Simulation summary

Calculations on Co3Te8 (R-3) with r2SCAN meta-GGA yield a bulk modulus of 56 GPa.
Calculations on HfCuSn (P63mc) with r2SCAN meta-GGA yield a bulk modulus of 115 GPa.
With r²SCAN+rVV10, we obtain for Sc2Ni (Fd-3m) a bulk modulus of 93 GPa.
Calculations on O2Sc2Sr (I4/mmm) with r²SCAN+rVV10 yield a bulk modulus of 46 GPa.
With r2SCAN meta-GGA, we obtain for LiZn2F5 (C2/c) a bulk modulus of 74 GPa.
With r²SCAN+rVV10, we obtain for Al2SnTe (I-42d) a bulk modulus of 48 GPa.
Calculations on Ga2Mg3S6 (R3) with r2SCAN meta-GGA yield a bulk modulus of 42 GPa.
With r2SCAN meta-GGA, we obtain for AlErFe2 (P63/mmc) a bulk modulus of 96 GPa.
Calculations on rhombohedral lanthanum tungsten nitride with r²SCAN+rVV10 yield a bulk modulus of 193 GPa.
Calculations on O5Ti2Y (Pmmn) with r2SCAN meta-GGA yield a bulk modulus of 114 GPa.
Calculations on CuMnO6Te (Pc) with r²SCAN+U yield a bulk modulus of 196 GPa.
Calculations on La3Tl (Pm-3m) with r2SCAN meta-GGA yield a bulk modulus of 36 GPa.
With r²SCAN+rVV10, we obtain for Cs2Cu2Te4Ti (C222) a bulk modulus of 28 GPa.
With r2SCAN meta-GGA, we obtain for TaS (P-6m2) a bulk modulus of 210 GPa.
With r2SCAN meta-GGA, we obtain for CsLaTe3Zn (Cmcm) a bulk modulus of 18 GPa.
With r²SCAN+rVV10, we obtain for NbCrGe (P-62m) a bulk modulus of 146 GPa.
With r2SCAN meta-GGA, we obtain for B2V3 (P4/mbm) a bulk modulus of 270 GPa.
With r2SCAN meta-GGA, we obtain for LiO4RbZn3 (Cm) a bulk modulus of 94 GPa.
Calculations on LaMg2P2 (P-3m1) with DFT (PBEsol) yield a bulk modulus of 74 GPa.
With r2SCAN meta-GGA, we obtain for Ba3Mo2O7 (I4/mmm) a bulk modulus of 133 GPa.
With r2SCAN meta-GGA, we obtain for pyrochlore erbium dititanate a bulk modulus of 211 GPa. In experiments on it, the bulk modulus is 220 GPa (cubic pyrochlore, powder, high-pressure XRD equation of state).
With r2SCAN meta-GGA, we obtain for GaInO5Sn (P2/m) a bulk modulus of 157 GPa.
Calculations on CuTe2Y (P2/m) with r2SCAN meta-GGA yield a bulk modulus of 47 GPa.
With r2SCAN meta-GGA, we obtain for MnNi7 (Fm-3m) a bulk modulus of 204 GPa.